{"compound": "α-bismuth ferrite", "method": "r²SCAN", "a [angstrom]": 5.574, "unit cell dimension c [angstrom]": 13.84, "crystallographic density Dx [g cm⁻³]": 8.370, "mean nearest-neighbor separation [angstrom]": 2.015, "shortest Fe nearest-neighbour distance [angstrom]": 1.947, "first-shell Fe bond distance (max.) [angstrom]": 2.121, "measured": "a = 5.572, c = 13.835 Å (10 K, diffraction), density 8.4 g/cm³"}
{"compound": "HfO4Ta", "space_group": "P4/nmm", "method": "GGA-PBEsol", "remark": "doubtful: the average over energy may be far from the value at the Fermi level itself, and can even change the other way", "density of states within about 0.4 eV of the Fermi energy [states/eV per atom]": 0.653}
{"compound": "CuMg3O4", "space_group": "Cmmm", "method": "GGA-PBEsol", "frequency of the lowest Γ-point optical mode (negative values denote imaginary frequencies) [cm^-1]": 136.3}
{"compound": "As2Bi4Se3", "space_group": "P-3m1", "system": "uniaxial strain ε = -1.5% along [1-100]", "method": "HSE06+D3", "a [angstrom]": 4.114, "unit cell dimension c [angstrom]": 16.83, "crystallographic density Dx [g cm⁻³]": 8.156, "mean nearest-neighbor separation [angstrom]": 2.859, "shortest Se nearest-neighbour distance [angstrom]": 2.817, "first-shell Se bond distance (max.) [angstrom]": 3.073}